Computed values

[PBE] IrRu₃O₈ in No. 12, neutral oxygen vacancy defect (site 3 of 3), 24-atom cell: electronic DOS in a window of about ±0.4 eV centered on the Fermi energy = 0.637 states/eV per atom
[LDA] molybdenite (MoS₂) in No. 194, aluminum atom occupying a molybdenum lattice site, 1 in 8 (remark: doubtful: it includes the strain energy of another functional's geometry): ΔE_sub = 3.38 eV
[vdW-DF-cx] Cu3Sn in P63/mmc, (0001) surface, 6.4 Å film: calculated bandgap = 0.00 eV [experimental value: bulk Cu3Sn (phase not stated): band gap = 0 eV (a metal, no gap)]
[r2SCAN0] trirutile-type Bi₂MgO₆: calculated bandgap = 2.09 eV [experimental value: band gap = 1.66 eV (trirutile, powder, UV-Vis diffuse reflectance)]
[PBE] LuLaO₃(010) in No. 11, 5.6 Å film: surface energy σ = 1.13 J/m²
[PBEsol] CdTe: V/N = 33.9 Å^3/atom [experimental value: volume = 34.01 Å³/atom (diffraction)]
[LDA] SnZrS₄ in No. 10 (remark: doubtful: it includes the strain energy of another functional's geometry): formation energy per atom = -1.03 eV/atom
[PBE] MgCaGe(110) in No. 216, 19.2 Å film: electron affinity χ = 3.02 eV
[r2SCAN] SnSi₉ in No. 8, neutral antisite tin on the silicon sublattice (site 6 of 9), 30-atom cell, Si-rich: E_form = -0.33 eV
[PET-MAD-S 1.6 (machine-learned potential)] Al₄P₃As in No. 8, neutral native arsenic interstitial, 48-atom cell, from the pure elements: E_form = 3.69 eV
[r2SCAN] GdY5 in Amm2, (010) surface, 3.6 Å film: calculated bandgap = 0.00 eV
[PET-OMat-S (machine-learned potential)] D022 Al₃V(100), 7.5 Å film: surface energy σ = 1.83 J/m²
[LDA] 3R-TaS₂, atomically thin sheet, 2 layers: electronic DOS in a window of about ±0.2 eV centered on the Fermi energy = 0.742 states/eV per atom
[PBE+D3(BJ)] CdCl₂ in No. 115, atomically thin sheet, 2 layers: energy of cleavage = 0.19 J/m²
[GLLB-SC] 2H-ZnSe(101̄0), 14.0 Å film: calculated bandgap = 2.70 eV [experimental value: bulk ZnSe (wurtzite, P63mc): band gap = 2.8 eV (300 K, direct)]
[HSE06@PBE] TlKCl₂(101̄0) in No. 164, 3.7 Å film: calculated minimum direct band gap = 4.317 eV